Computed values

At the r2SCAN+rVV10 level, CuMnO3 [P-1] shows a V/N of 10 Å³/atom.
According to r2SCAN+U fit to orders, mean field, monoclinic RuVO<sub>2</sub>F<sub>6</sub> [P2<sub>1</sub>] (transition: Néel) has a Néel temperature in the mean-field approximation from a fit to the energies of magnetic configurations of 889 K.
According to HSE06, orthorhombic TiVO<sub>4</sub> [Cmmm] has a V/N of 10 Å³/atom.
According to PBE, cubic ZrAl<sub>3</sub> has a formation enthalpy of -0.5 eV atom⁻¹. Measurements on ZrAl3 (I4/mmm) find a formation enthalpy of -206 kJ/mol (at 298 K, by solution calorimetry).